Calculated properties

intermetallic PdAg3, film, in (100) orientation,, thickness ≈ 12 Å, indexed as {0001} in the underlying hexagonal cell | PBEsol | lattice constant a: 4.865 Å | lattice constant b: 5.679 Å | mean distance to the nearest neighbour: 2.795 Å | height between the outermost atoms: 9.303 Å
NiZnAs (nickel zinc arsenide) in #216, palladium substituting for nickel, 1/8 substitution | TM | substitution energy: 0.09 eV
Rb2Ga2As2O in #12 | HSE06 (remark: doubtful) | hole mass (harmonic mean over directions): 0.403 m_e
Sr5Se4Te (100) in #87, 19.9-Å-thick slab | PBEsol | ionization energy: 4.44 eV
intermetallic Ba3Sr2Ca in #65, neutral strontium interstitial, relative to the pure elements, supercell of 24 atoms | r2SCAN | defect formation energy: 1.08 eV
intermetallic LaCoIn5 in #123 | r2SCAN | lattice constant a: 4.634 Å | lattice constant c: 7.637 Å; vs experimental value: a = 4.64 Å (single crystal, single-crystal X-ray diffraction)
LaBrI2 (001) in #11, 7.5-Å-thick slab | HSE06 | electron affinity: 3.32 eV
Lu4SeS3 in Pm-3m | PET-MAD-S 1.6 (machine-learned potential) | bulk modulus: 103 GPa